Computed values

| compound | symmetry | case | method | remark | result | experiment |
|---|---|---|---|---|---|---|
| CuAlSn | I4mm, #107 | using the CuInSn cell parameters | AM05 | - | theoretical band gap 0.0 eV | - |
| Pt3PdSi4 | Pm, #6 | - | MACE-MPA-0 (machine-learned potential) | - | frequency of the lowest Γ-point optical mode (negative values denote imaginary frequencies) 33.96 cm^-1 | - |
| ZrSe3 | P21/m, #11 | uniaxial strain ε = +1% along [010] | r²SCAN+D3(BJ) | - | lattice parameter a 5.418 Å; b-axis lattice constant 3.797 Å; c 9.445 Å; density ρ 5.658 g/cm3; mean nearest-neighbor separation 2.542 Å; shortest bond length from Se to its first coordination sphere 2.345 Å | ZrSe3 (P21/m): a = 5.415, b = 3.753, c = 9.473 Å (295 K, powder X-ray diffraction, on the paper's own axes) |
| InGaSSe | P3m1, #156 | +4.5% (0001) biaxial strain | DFT (LDA) | - | theoretical min. direct gap 0.378 eV | - |
| B1 PbSe | - | - | r²SCAN+rVV10 | without LO-TO splitting | highest phonon wavenumber at q = 0 (without LO–TO splitting) 45 cm^-1 | zone-centre TO phonon 44 cm⁻¹ (300 K) |
| BaNiS2 | P4/nmm | -2% uniaxial strain along [110] | DFT-PBEsol | - | volume 20 Å³/atom | unstrained BaNiS2 (P4/nmm): volume 21.82 Å³/atom (diffraction) |
| ZrTiMn | Imma, #74 | - | SevenNet-0 (machine-learned potential) | doubtful: it relaxed to a cell whose proportions differ from the given one's by over 8% | heat of formation -0.1 eV per atom | - |
| Pb2ZrSnO6 | Pmm2, #25 | +2.4% (010) biaxial strain | DFT-PBEsol | - | lattice parameter a 4.207 Å; b-axis lattice constant 8.055 Å; c 4.294 Å; density ρ 8.220 g/cm3; mean nearest-neighbor separation 2.128 Å; shortest bond length from Zr to its first coordination sphere 1.977 Å | - |
| TlPbI3 | Cmcm | - | PET-MAD-S 1.6 (machine-learned potential) | - | volume 42 Å³/atom | volume 40.81 Å³/atom (diffraction) |
| TiNbCGe | R3m | - | DFT (LDA) | - | DOS within ~0.2 eV of EF 0.568 states/eV per atom; Fermi velocity averaged over the Fermi surface 4.311 10⁵ m/s | - |
| LuYO3 | P3m1, #156 | - | DFT-PBEsol | without LO-TO splitting | highest phonon wavenumber at q = 0 (without LO–TO splitting) 524 cm^-1 | - |
| CuGaO2 | Cmmm, #65 | Cmmm starting geometry, form 1 | PBE+D3(BJ) | - | volume 13 Å³/atom | CuGaO2 (R-3m): volume 11.32 Å³/atom (diffraction) |
| HgZnS2 | Cm | +1.6% biaxial strain in the (001) plane, other dimensions held | HSE06@PBE | - | theoretical band gap 1.4 eV | - |
| Zr4CoAu | I422, #97 | - | MACE-MPA-0 (machine-learned potential) | - | volume 20 Å³/atom | - |
| MgZnSn2O6 | R3 | - | DFT-PBE | - | volume 12 Å³/atom | - |
| Ti2TaVSi4 | Pmm2, #25 | +0.5% (001) biaxial strain | DFT-PBE | - | lattice parameter a 2.940 Å; b-axis lattice constant 8.263 Å; c 4.900 Å; density ρ 6.136 g/cm3; mean nearest-neighbor separation 2.627 Å; shortest bond length from Ti to its first coordination sphere 2.632 Å | - |
| O3-NaRhO2 | R-3m, #166 | +0.75% (0001) biaxial strain | DFT-PBEsol | - | static εr 10 | - |
| In2GaAlN4 | P3m1, #156 | +1% (0001) biaxial strain | DFT-PBEsol | - | (0001) out-of-plane strain -0.644 % | - |
| CaMn5Ir2 | Amm2, #38 | - | DFT-PBE | - | total magnetic moment per atom 2.4 Bohr magnetons per atom | - |
| AgCrS2 | R3m | +2% uniaxial strain along [0001], other dimensions held | DFT-r2SCAN | - | theoretical band gap 1.1 eV | - |
| TaVN2 | P-6, #174 | at a pressure of 4.5 GPa | DFT-PBE | - | lattice parameter a 5.058 Å; c 5.615 Å; density ρ 10.41 g/cm3; mean nearest-neighbor separation 2.010 Å; shortest bond length from V to its first coordination sphere 1.923 Å; largest V–ligand distance in the first coordination shell 2.077 Å | - |
| ordered In0.25Al0.75Sb | Pmm2, #25 | using the GaAl3Sb4 cell parameters | DFT-r2SCAN | - | DOS within ~0.2 eV of EF 0.587 states/eV per atom | - |
| ordered Ge0.9Si0.1 | R3m, #160 | -1% (0001) biaxial strain | PBE0 | doubtful: the k-mesh, or the interpolation on it, may be too coarse | theoretical band gap 1.4 eV | - |
| α-quartz SiO2 | - | - | MS2 | doubtful: it includes the strain energy of another functional's geometry | total energy with respect to the Pna21 structure -1.65 meV atom⁻¹ | - |